Simulation summary

Task: estimate the HSE06 result for orthorhombic La3NbO7 [Cmcm, No. 63].
Answer: volume per atom 15 Å³ per atom
As measured, it has a volume of 15.01 Å³/atom (diffraction).

Task: estimate the PET-OMat-S (machine-learned potential) result for monoclinic Sr2CoB2O6 [C2/m, No. 12] ((001) plane strained biaxially by -1.5%).
Answer: volume per atom 12 Å³ per atom